Simulation summary

Within perturbation theory for the dielectric response (r²SCAN), zinc-blende GaP (F-43m) is found to have an electronic dielectric constant used for the polaron calculation of 9.32.
Within r²SCAN, harmonic, ordered TiGe0.75Si0.25 (P2_1/m) is found to have a lowest Γ-point optical phonon frequency (r2SCAN, negative if imaginary) of 79 cm-1, an ω_max(Γ) (r2SCAN, no LO-TO splitting) of 390 cm-1, a lowest wavenumber of the cell-doubling phonons calculated with r2SCAN (negative if imaginary) of 44 cm-1, a softest unstable phonon frequency calculated with the r2SCAN functional (negative, or 0 if there is none) of 0 cm-1, an ω_max (r2SCAN) of 408 cm-1 and a centre of gravity of the r²SCAN vibrational density of states of 231 cm-1.
Hf18Cu24Si12C (Amm2) (without spin polarization) was studied in r2SCAN, where its formation energy per atom equals -0.51 eV/atom.
Ba24Nb15VO64 (R3m) was studied in HSE06, where its calculated band gap equals 5.77 eV.
Fe7Si4O16 (001) (P2_1/c) (on: cation) was studied in r²SCAN+U, where its adsorption energy E_ads of CO on a surface metal or metalloid cation equals -0.98 eV, its adsorption energy E_ads of H2O on a surface metal or metalloid cation equals -1.28 eV and its adsorption energy difference (CO minus H2O) at a metal or metalloid cation site equals 0.30 eV.
Within HSE06+D3, Na2CdGe2Se6 (Cc) is found to have a calculated band gap of 2.45 eV.
Within HSE06, gamma-Ni2SiO4 is found to have a maximum on-site magnetic moment of 1.72 Bohr magnetons, a magnetic polarization J of 0.00 T and a ferromagnetic stabilization energy relative to the lowest competing magnetic order of -1 meV per magnetic atom. In the lab, Ni2SiO4 (Pnma) shows an ordered moment of 2.03 μB (for Ni, 2 K, neutron powder diffraction).
Within HSE06, K2RuO4 (Pnma) is found to have a calculated E_g^dir of 2.66 eV and a calculated energy gap including spin-orbit interaction of 2.65 eV.
Within r2SCAN, Ti5Mn4In (P4/mmm) is found to have a volume per atom of 14.7 Å³/atom.
Within HSE06, La8RuV7O32 (P1) is found to have a volume per atom of 14.0 Å³/atom.
Within r²SCAN+rVV10, PtSnTe (Pca2_1) is found to have a formation energy per atom of -0.58 eV/atom.
LaNi2Si2 (103) (I4/mmm) was studied in r2SCAN (remark: on (103), with the saddle 0.39 eV below the gas), where its DFT-r2SCAN reaction barrier for H2O dissociation starting from the free molecule and clean surface equals 0.00 eV.
Within r²SCAN+rVV10, Sr2WO5 (Pnma) is found to have a degree of elongation of the equilibrium particle shape of 1.3, a flatness of the minimum-surface-energy crystal shape of 1.02, a dominant facet family's share of the equilibrium crystal shape (ECS) area of 42 %, a surface energy weighted by Wulff facet area fractions of 0.95 J m⁻², a formation energy of a 5-nanometer particle of -2.911 eV/atom and an equilibrium morphology sphericity of 0.919.
Within HSE06, SrCaMgTeO6 (Pc) is found to have a calculated E_g^dir of 4.91 eV.
Hf3Re2Ag (P4/mmm) was studied in r2SCAN, where its ρ equals 15.34 g/cc, its E_compound − E_competing phases equals -12 meV atom⁻¹, its cohesive energy equals 6.47 eV/atom and its total DOS at the Fermi energy equals 0.63 per eV per atom.
Within HSE06 (on a learned potential's structures, which DFT didn't relax again where its forces were small, with any size correction from that potential's own relaxations, and in HSE06's lattice), MnTaO4 (P-1) (remark: here with no correction for the supercell's size) is found to have a HSE06 hybrid-functional 3D percolation barrier for oxygen vacancy hopping of 2.72 eV.